Simulation summary

Q: What does PBEsol give for tetragonal BaMn2P2 (I4/mmm, #139)?
A: The crystal density is 5.788 g/cm3, the mean nearest-neighbour (NN) spacing is 2.451 angstrom, the unit-cell edge length a is 3.753 angstrom, the cell parameter along the c axis is 12.60 angstrom and the mean bond length between the Mn site and its 4 nearest neighbours is 2.245 angstrom.

Task: estimate the PBE result for trigonal MoVC2 (P-3m1, #164).
Answer: cell volume per atom 10.0 Å³ per atom

Q: What does MACE-MPA-0+D3(BJ) (machine-learned potential) give for rhombohedral MgIn2Se4 (R-3m, #166)?
A: The cell volume per atom is 27.3 Å³ per atom.

Task: estimate the r2SCAN result for cubic Hf3NbO8 (Pm-3m, #221) (biaxial ε∥ = +3%, (001) plane).
Answer: crystal density 9.466 g/cm3, mean nearest-neighbour (NN) spacing 2.208 angstrom, shortest Hf nearest-neighbour distance 2.207 angstrom, d_max from Hf to its first coordination shell 2.212 angstrom and strain perpendicular to the (001) plane -1.199 %

Q: What does revPBE give for trigonal Hf2VC3 (P-3m1, #164) (remark: doubtful: it includes the strain energy of another functional's geometry)?
A: The ΔHf is -0.76 eV/atom.

Q: What does r2SCAN give for monoclinic Y3Sc2InN6 (P2/m, #10) (+1.5% uniaxial deformation along [100])?
A: The computed direct gap Eg,dir is 1.013 eV.

Task: estimate the PET-OMAD-S (machine-learned potential) result for monoclinic InGa3Al2N6 (Cm, #8).
Answer: ΔHf -0.77 eV/atom

Q: What does MACE-MPA-0 (machine-learned potential) give for tetragonal SrTiO3 (P4mm, #99) (external pressure of 1.5 GPa)?
A: The cell volume per atom is 12.2 Å³ per atom.
In the lab, SrTiO3 (Pm-3m) at ambient pressure shows a volume of 11.91 Å³/atom (diffraction).

Q: What does PBE+D3(BJ) give for tetragonal CuInF2Cl2 (P4mm, #99)?
A: The ΔHf is -1.29 eV/atom.

Q: What does PBEsol give for rhombohedral Li8WO6 (R-3, #148) (biaxial ε∥ = -1.5%, (0001) plane)?
A: The cell volume per atom is 8.3 Å³ per atom.

Q: What does LDA give for Pd (Fm-3m)?
A: The cell volume per atom is 14.2 Å³ per atom.
As measured, Pd (Fm-3m) has a volume of 14.75 Å³/atom (diffraction).

Task: estimate the PBEsol result for CdZn4O5 (Cm) (+1.6% biaxial strain in the (001) plane, other dimensions held) (remark: doubtful: the gap is so narrow that the bands may be inverted).
Answer: hole effective mass (harmonic mean over directions) 0.168 m_e

Q: What does r2SCAN give for rhombohedral CoNi3Si4 (R3, #146)?
A: The cell volume per atom is 10.9 Å³ per atom.

Q: What does PBE give for cubic SiO2 (Fd-3m, #227) (+2.4% uniaxial deformation along [001], cell otherwise fixed)?
A: The average electron effective mass is 0.57 m_e.
When SiO2 (amorphous) is measured, the electron mass is 0.5 m_e (film, tunnelling effective mass, thermally grown thin oxide, Fowler-Nordheim tunnelling).

Q: What does PBEsol give for T′-La2CuO4 (I4/mmm) (+1% uniaxial strain along [100])?
A: The cell volume per atom is 14.0 Å³ per atom.
In the lab, unstrained La2CuO4 (Cmce) shows a volume of 13.63 Å³/atom (diffraction).

Q: What does B3LYP give for Al2AsBi (P-4m2) (on the lattice of Al2AsSb)?
A: The computed electronic band gap is 1.29 eV.

Q: What does PBEsol give for ZrTi3Si4 (Pm) (+1% biaxial strain in the (100) plane)?
A: The unit-cell edge length a is 8.264 angstrom, the unit cell dimension b is 3.700 angstrom, the cell parameter along the c axis is 8.398 angstrom, the crystal density is 4.654 g/cm3, the mean nearest-neighbour (NN) spacing is 2.509 angstrom and the shortest Si nearest-neighbour distance is 2.404 angstrom.

Task: estimate the rVV10 result for Ge2Sc2Te5 (P-3m1) (+1.2% biaxial strain in the (0001) plane).
Answer: cell volume per atom 30.2 Å³ per atom

Task: estimate the LDA result for TiNbN2 (P2/m) (-0.8% biaxial strain in the (001) plane).
Answer: unit-cell edge length a 5.219 angstrom, unit cell dimension b 2.981 angstrom, cell parameter along the c axis 7.434 angstrom, crystal density 7.271 g/cm3, mean nearest-neighbour (NN) spacing 2.101 angstrom and shortest Ti nearest-neighbour distance 2.072 angstrom

Task: estimate the LDA result for SrPd2As2 (I4/mmm) (at 2 GPa).
Answer: average DOS within approximately ±0.2 eV of the Fermi level 0.359 states/eV per atom

Q: What does SevenNet-0 (machine-learned potential) give for tetragonal GeBiSbS4 (I-4m2, #119) (remark: without LO-TO splitting)?
A: The highest optical phonon frequency at Γ is 235 cm^-1.

Q: What does LDA give for tetragonal SnO?
A: The cell volume per atom is 16.9 Å³ per atom.
Measurements on it find a volume of 17.46 Å³/atom (diffraction).

Q: What does PBE0 give for w-BN (P63mc)?
A: The computed direct gap Eg,dir is 10.82 eV.
In experiments on BN (hexagonal (layered), P63/mmc), the smallest direct gap is 6.42 eV (film, 300 K, photocurrent excitation spectroscopy).

Task: estimate the PBE result for hexagonal GeC (P63/mmc, #194) (remark: doubtful).
Answer: hole effective mass (harmonic mean over directions) 0.496 m_e